Calculated properties

TaNbVN3 in Amm2; PET-OMAD-S (machine-learned potential); formation energy: -1.32 eV/atom
Mn5Si3-type V$_5$Si$_3$, neutral C in an interstitial position, vanadium-rich, 32 atoms/cell; GGA-PBE; formation energy E$_f$: -2.61 eV
Ga$_2$AsI in Cm, 2D form, 1-layer slab; r2SCAN+D3(BJ); computed min. direct gap: 0.853 eV
MgGePAs in R3m, (11-20) surface, 8.0 Å film; PBE+D3; EA: 4.54 eV
Cs$_2$PbSnBr$_3$Cl$_3$ in Cmmm; HSE06 (remark: doubtful: it includes the strain energy of another functional's geometry); mixing enthalpy with respect to P4/mmm Cs$_2$PbSnBr$_6$ and P4/mmm Cs$_2$PbSnCl$_6$: 0.903 meV atom⁻¹
ordered Si$_{0.875}$Ge$_{0.125}$ in P$\bar{4}$3m; WC; compression modulus: 88 GPa
sulvanite Cu$_3$NbS$_4$, neutral Nb monovacancy, pure-element reservoirs, 32-atom supercell; optB88-vdW; formation energy E$_f$: 5.95 eV
HfTaC$_2$ in P4/mmm; optB88-vdW (remark: doubtful: it includes the strain energy of another functional's geometry); formation energy: -0.91 eV/atom
MgLiN in Imm2, neutral F in an interstitial position, (110)-oriented, in-plane biaxial strain of -2.4%, supercell size 24 atoms; r2SCAN+D3(BJ); computed largest E$_g$ near the Fermi energy: 2.913 eV; computed energy of the lowest unoccupied state relative to the highest occupied state: 0.000 eV [measured: undoped MgLiN (alloy, Fm-3m): band gap 3.2 eV (photoacoustic spectroscopy)]
wurtzite BeO (10$\bar{1}$0) surface, 7.0 Å thin film; AM05 (remark: doubtful: it includes the strain energy of another functional's geometry); surface formation energy: 1.98 J/m^2
HfSnO4 in Cmmm, neutral Sn-on-Hf antisite, under -0.75% of biaxial strain in the (001) plane ({001} on the underlying tetragonal axes), 24-atom cell; HSE06@PBE; computed largest E$_g$ near the Fermi energy: 4.083 eV; computed energy of the lowest unoccupied state relative to the highest occupied state: 4.083 eV
ordered W$_{0.5}$Mo$_{0.5}$N in P3m1; PET-MAD-S 1.6 (machine-learned potential); compression modulus: 242 GPa
HfSnPtSe$_6$ in P3m1, neutral Se monovacancy (site 4 of 6), supercell size: 36 atoms; PBE+D3(BJ) (remark: doubtful: the moment doesn't fit the electron count, so bands are partly filled on this k-mesh); total spin moment m$_s$ of the cell: 1.336 Bohr magnetons; maximum site-projected spin moment: 0.188 Bohr magnetons
NbW3Ti2C6 in C2/m, (010) surface, 4.6 Å film; GGA-PBEsol; density of electronic states g(E) within roughly 0.2 eV on either side of the Fermi level: 0.512 states/eV per atom
MoCoSi, (110) film, about 8 Å thick (on the ordered crystal's own axes), with Ir for the outermost Co; GGA-PBE; vacuum work function: 4.85 eV
RuNiCu$_3$ (110) surface in I4mm, 3.6 Å thin film; GGA-PBEsol (remark: doubtful); net spin moment: 0.19 μB per atom